According to PBEsol+D3(BJ), NaCuGaS3 [No. 44] has a calculated Eg of 0.0 eV. According to MACE-MPA-0 (machine-learned potential), AuCuCd2Si2 [F222] (remark: without LO-TO splitting) has a highest Γ-point phonon frequency of 246 1/cm. At the rev-vdW-DF2 level, Pb2ZrTiO6 [I4mm] shows a calculated Eg of 2.1 eV. According to LDA, Pd2IrNiGe2 [P-6m2] (remark: doubtful: it includes the strain energy of another functional's geometry) has an E_form of -0.3 eV per atom. At the PBE level, MnCoFe6 [No. 25] (P = 8 GPa) shows a calculated Eg of 0.0 eV. According to SevenNet-0 (machine-learned potential), LiAlO2 [R3m] has a volume per atom of 9 Å³ per atom. Measurements on LiAlO2 (P41212) find a volume of 10.43 Å³/atom (345 K, diffraction). According to rVV10, WTa3Se4Te4 [No. 156] (+0.5% axial strain in the [0001] direction) (remark: doubtful) has an electronic density of states near the Fermi level (within about 0.4 eV) of 0.601 states/eV per atom. According to PBEsol, rocksalt tantalum(IV) carbide [No. 225] (remark: without LO-TO splitting) has a highest Γ-point phonon frequency of 563 1/cm. According to MACE-MPA-0+D3(BJ) (machine-learned potential), a freestanding sheet of molybdenum(IV) selenide (in-plane strain: +1%, biaxial) has an E_strain of 2.543 meV atom⁻¹ and a mean in-plane 2D stress (positive = tensile) of 1.261 N/m. At the r2SCAN level, TaVO5 [No. 65] (P = 3 GPa) shows a cell length a of 7.257 Å, a cell parameter along the b axis of 9.028 Å, a unit-cell parameter c of 7.155 Å, a theoretical density of 4.419 g/cm3, an average nearest-neighbor distance of 1.815 Å and a shortest O–neighbor distance in the first coordination shell of 1.763 Å. According to PBE, CuMn2InTe4 [No. 121] has an E_form of -0.2 eV per atom. At the PET-OMat-S (machine-learned potential) level, a freestanding sheet of VSn2S6 (in-plane strain: -1%, biaxial) shows an E_strain of 1.973 meV atom⁻¹ and a mean in-plane 2D stress (positive = tensile) of -0.862 N/m. At the optB88-vdW level, TiV2 [No. 227] (-1.5% axial strain in the [111] direction) shows an electronic density of states near the Fermi level (within about 0.2 eV) of 2.515 states/eV per atom. According to SCAN, iron(III) oxychloride [No. 13] (remark: doubtful) has a hole effective mass mh* harmonically averaged over directions of 1.629 mₑ. At the PBEsol level, monoclinic aluminum orthoniobate (+1.2% axial strain in the [100] direction) shows a d_max from Nb to its first coordination shell of 2.288 Å and an average strain perpendicular to the loading direction of -0.328 %. According to LAK, B2 ruthenium monoaluminide [No. 221] has an electronic density of states near the Fermi level (within about 0.2 eV) of 0.790 states/eV per atom and an avg. Fermi velocity vF of 5.645 10⁵ m/s. According to rev-vdW-DF2, Ge2Si [No. 74] (+1.5% [001]/[100] shear strain) has an effective mass of electrons of 0.12 mₑ. According to PBE, Cr3Co3B [Fd-3m] has a net spin moment of 0.0 μ_B/atom. At the GFN1-xTB (tight binding) level, a freestanding sheet of moly disulfide (εxx = +2%, other strain components zero, x ∥ shortest lattice vector) shows a lowest optical-branch frequency at the BZ center (negative for an imaginary mode) of 234.9 1/cm. At the PET-OMat-S (machine-learned potential) level, Ag3TaSe2Te2 [No. 35] shows an E_form of -0.4 eV per atom. According to revTPSS, Sn7C3Ge4 [No. 160] has an electronic density of states near the Fermi level (within about 0.4 eV) of 0.149 states/eV per atom. At the PBEsol level, RbKS3 [Cmc21] (+3% uniaxial strain along [001]) shows a lowest optical-branch frequency at the BZ center (negative for an imaginary mode) of 50.63 1/cm, a one-third of the trace of the high-frequency dielectric tensor of 4.125 and a mean long-wavelength refractive index of 2.031. At the r2SCAN level, magnesium monoxide [No. 225] (remark: doubtful: it includes the strain energy of another functional's geometry) shows a total energy with respect to the R-3m structure of -66.72 meV atom⁻¹. According to PBE+D3(BJ), HfZrSSe3 [P3m1] has a second-order elastic constant C33 of 47.16 GPa, a second-order elastic constant C44 of 14.10 GPa and a polycrystalline Poisson's ratio ν (Hill average) of 0.209.